According to PET-MAD-S 1.6 (machine-learned potential), trigonal GaScYN$_3$ (space group No. 156) has an elastic stiffness coefficient c$_{44}$ of 84.82 GPa, a Poisson's ratio from the Hill-averaged bulk and shear moduli of 0.305, a longitudinal sound velocity v$_l$ (polycrystalline) of 7.181 km/s, a S-wave velocity of the polycrystalline material of 3.801 km/s and a Θ$_D$ (elastic) of 557.0 K.
At the PBE level, AgInTe2 (space group I-42d) shows an elastic stiffness coefficient c$_{44}$ of 18.70 GPa, a Poisson's ratio from the Hill-averaged bulk and shear moduli of 0.337, a longitudinal sound velocity v$_l$ (polycrystalline) of 3.104 km/s, a S-wave velocity of the polycrystalline material of 1.540 km/s and a Θ$_D$ (elastic) of 157.2 K. When it is measured, the longitudinal speed of sound is 3.12 km/s (at room temperature, by ultrasonic pulse-echo, on a polycrystal), the transverse speed of sound is 1.516 km/s (diamond-like, ceramic, ultrasonic resonance interference) and the Debye temperature is 156 K (calorimetric, low-temperature heat capacity).